AuLa₂LiO₂Te₂ (No. 115); HISS+SOC; calculated smallest direct gap: 2.300 eV
VLiMgO₄ (No. 63), at a pressure of 2.5 GPa; optB88-vdW; calculated smallest direct gap: 3.728 eV; vs expt.: VLiMgO4 (Cmcm) at ambient pressure: band gap 3.43 eV (powder, UV-Vis diffuse reflectance)